AlB2-type YSi2, +0.8% uniaxial strain along [0001]
functional: hybrid DFT (HSE06)
remark: doubtful: differences from other cells or methods may come from unequal k-meshes, smearings or other settings; without LO-TO splitting
ω_max(Γ): 424 1/cm

tetragonal ordered Sc0.875Ga0.125N (I4/mmm)
functional: SevenNet-l3i5+D3(BJ) (machine-learned potential)
remark: without LO-TO splitting
ω_max(Γ): 644 1/cm

orthorhombic Si3Se4 (Pbam), +1.6% uniaxial strain along [010]
functional: DFT (PBEsol)
remark: doubtful: it relaxed to a cell whose proportions differ from the given one's by over 8%; without LO-TO splitting
ω_max(Γ): 379 1/cm

clausthalite (PbSe)
functional: r2SCAN+rVV10
remark: without LO-TO splitting
ω_max(Γ): 44 1/cm
experimental value: zone-centre TO phonon = 5.5 meV (rock-salt)

AtI3 (Cmc21)
functional: rVV10
remark: without LO-TO splitting
ω_max(Γ): 129 1/cm

tetragonal ordered Mg0.2Cd0.8O (I-4)
functional: DFT (PBEsol)
remark: without LO-TO splitting
ω_max(Γ): 506 1/cm

Al4NPAs2 (P-4m2)
functional: GFN1-xTB (tight binding)
remark: without LO-TO splitting
ω_max(Γ): 436 1/cm

tetragonal ordered InP0.2As0.8 (I-4m2), -1.2% biaxial strain in the (001) plane
functional: SevenNet-l3i5+D3(BJ) (machine-learned potential)
remark: without LO-TO splitting
ω_max(Γ): 324 1/cm

orthorhombic Mg2GaPN4 (Pmn21), -1.6% biaxial strain in the (001) plane
functional: r2SCAN+D3(BJ)
remark: without LO-TO splitting
ω_max(Γ): 957 1/cm

monoclinic ordered NaGaS0.5Se1.5 (C2)
functional: DFT (r2SCAN)
remark: without LO-TO splitting
ω_max(Γ): 353 1/cm

monoclinic N2S3O2 (C2/c)
functional: r2SCAN+D3(BJ)
remark: without LO-TO splitting
ω_max(Γ): 1209 1/cm

Mg2HfS3O (Cm)
functional: DFT (PBEsol)
remark: without LO-TO splitting
ω_max(Γ): 535 1/cm

tetragonal KCd2AlSe4 (I-4), at 2 GPa
functional: DFT (r2SCAN)
remark: without LO-TO splitting
ω_max(Γ): 351 1/cm

Sn3Ge5 (Cm)
functional: GFN1-xTB (tight binding)
remark: without LO-TO splitting
ω_max(Γ): 251 1/cm

wurtzite SiGe (P63mc)
functional: DFT (LDA)
remark: without LO-TO splitting
ω_max(Γ): 410 1/cm
experimental value: Si0.5Ge0.5 (diamond-type random alloy, Fd-3m): highest zone-centre phonon = 490 cm⁻¹ (film, 300 K, Raman scattering)

tetragonal RuRh4Ga5 (P4/mmm)
functional: SevenNet-0 (machine-learned potential)
remark: without LO-TO splitting
ω_max(Γ): 216 1/cm

trigonal MgO (P3m1)
functional: rigid-ion Morse (force field)
remark: without LO-TO splitting
ω_max(Γ): 698 1/cm
experimental value: MgO (rocksalt, Fm-3m): highest zone-centre phonon = 401 cm⁻¹ (powder, IR absorption)

hexagonal Pt3Ni3Ge2Si (P-62m)
functional: DFT (PBEsol)
remark: without LO-TO splitting
ω_max(Γ): 389 1/cm

Sc3Zr2TiCo6 (Cmmm), +2.4% biaxial strain in the (001) plane, other dimensions held
functional: PET-OMat-S (machine-learned potential)
remark: without LO-TO splitting
ω_max(Γ): 276 1/cm

tetragonal Hf5BN4 (I4/m), at 6 GPa
functional: PET-OMAD-S (machine-learned potential)
remark: without LO-TO splitting
ω_max(Γ): 687 1/cm

trigonal ordered K1.5Na0.5Mo0.5W0.5O4 (P3m1), +0.5% uniaxial strain along [11-20]
functional: DFT (r2SCAN)
remark: without LO-TO splitting
ω_max(Γ): 958 1/cm

orthorhombic ordered Cd0.5Hg0.25Mg0.25Se (Pmm2)
functional: hybrid DFT (HSE06)
remark: without LO-TO splitting
ω_max(Γ): 281 1/cm

rhombohedral LaBiAl2O6 (R3)
functional: DFT (PBEsol)
remark: without LO-TO splitting
ω_max(Γ): 734 1/cm

tetragonal Hf4W (I4/m)
functional: DFT (PBEsol)
remark: without LO-TO splitting
ω_max(Γ): 157 1/cm

Au2PtZn4 (R-3m)
functional: DFT (PBEsol)
remark: without LO-TO splitting
ω_max(Γ): 198 1/cm

tetragonal BaMg2In2 (I4/mmm)
functional: DFT (PBEsol)
remark: without LO-TO splitting
ω_max(Γ): 209 1/cm

Na2BaSrBi2 (P-4m2)
functional: N12
remark: without LO-TO splitting
ω_max(Γ): 149 1/cm

tetragonal Ni4Zn3Al (I4/mmm)
functional: DFT (r2SCAN)
remark: without LO-TO splitting
ω_max(Γ): 336 1/cm

orthorhombic Co4ZrTaSi4 (Cmmm), -0.8% biaxial strain in the (001) plane
functional: DFT (r2SCAN)
remark: without LO-TO splitting
ω_max(Γ): 564 1/cm

1T-HfS2, at 2 GPa
functional: r2SCAN+D3(BJ)
remark: without LO-TO splitting
ω_max(Γ): 351 1/cm
experimental value: HfS2 (P-3m1) at ambient pressure: highest zone-centre phonon = 336 cm⁻¹ (single crystal, Raman scattering)

tetragonal Y2Sc2Si2N (I4/mmm)
functional: DFT (PBEsol)
remark: without LO-TO splitting
ω_max(Γ): 551 1/cm

trigonal Rh3Hg2Sb (P-3m1)
functional: DFT (PBEsol)
remark: without LO-TO splitting
ω_max(Γ): 178 1/cm